compound  symmetry  system  functional  remark  result  expt.
Ba2 Bi5 In1  I4mm  -  HSE03+SOC  -  theoretical E_gap 0.00 eV  -
Na3 Os1 S4  I4/mmm  -  DFT (r2SCAN)  -  average DOS within approximately ±0.2 eV of the Fermi level 0.600 states/eV per atom  -
Au2 Bi2 In1  P6_3/mmc  4 GPa  DFT (r2SCAN)  -  average DOS within approximately ±0.2 eV of the Fermi level 0.328 states/eV per atom  -
Cr1 F6 Ta1  I4/mmm  -  hybrid DFT (HSE06)  -  theoretical E_gap 0.71 eV  -
Au1 Br6 Cs2 H1  I4/mmm  -  MS-PBEl  doubtful: it includes the strain energy of another functional's geometry  formation energy from the elements -0.93 eV atom⁻¹  -
As2 Ba3 S8  P-3m1  -1.5% (0001) biaxial strain  DFT (r2SCAN)  -  unit-cell edge length a 6.680 Å; lattice parameter c 8.871 Å; density ρ 3.965 g/cm3; nearest-neighbor distance averaged over all atoms 2.380 Å; shortest Ba–X distance (X in the first shell) 3.072 Å; maximum distance from Ba to its first-shell neighbors 3.666 Å  -
Bi1 Nb1 O6 Sr2  C2/m  -  r2SCAN0  -  theoretical direct band gap 4.108 eV  -
Al3 Ir2 Mn1  P4/mmm  under biaxial strain of -3.6% in the (110) plane, other dimensions fixed  DFT (r2SCAN)  -  magnetic moment 0.38 μ_B/atom  -
hexagonal Pd2Si  -  -  HISS  -  average DOS within approximately ±0.2 eV of the Fermi level 0.153 states/eV per atom  -
Cu1 Rh1 Se4 Sn1  Imma  -  PBEsol+DMFT  -  largest long-lived d-shell local moment in the paramagnetic state 0.000 Bohr magnetons; maximum equal-time d-shell moment 1.183 Bohr magnetons  -
Co2 Fe1 Ni1  P4/mmm  -  PBEsol+DMFT  -  largest long-lived d-shell local moment in the paramagnetic state 2.079 Bohr magnetons; maximum equal-time d-shell moment 2.494 Bohr magnetons  -
La1 O4 V1  I4_1/a  -  evGW@r2SCAN  -  theoretical E_gap 6.15 eV  La1 O4 V1 (monoclinic monazite, P21/c): band gap = 3.4 eV (powder, 300 K, diffuse reflectance)
C2 Hf3 Mo2 N3  R3m  -  hybrid DFT (HSE06)  doubtful: it includes the strain energy of another functional's geometry  formation energy from the elements -0.92 eV atom⁻¹  -
Fr3CuAg2P2  C2/m  -  PET-MAD-S 1.6 (machine-learned potential)  without LO-TO splitting  highest Γ-point phonon frequency 333 cm^-1  -
Mg2 O4 Pt1  Cmmm  -  MACE-MPA-0 (machine-learned potential)  -  isotropic shear modulus μ (Hill approximation) 54.93 GPa; Young's modulus (Voigt–Reuss–Hill average) 141.1 GPa; Voigt-Reuss-Hill Poisson ratio ν_VRH 0.284; longitudinal sound speed in the polycrystalline material 5.363 km/s; transverse acoustic velocity vT in polycrystalline form 2.943 km/s; Debye temperature from elastic wave velocities 432.6 K  -
Co1 Cr1 F6  R-3  -  WC  doubtful: it includes the strain energy of another functional's geometry  formation energy from the elements -2.19 eV atom⁻¹  -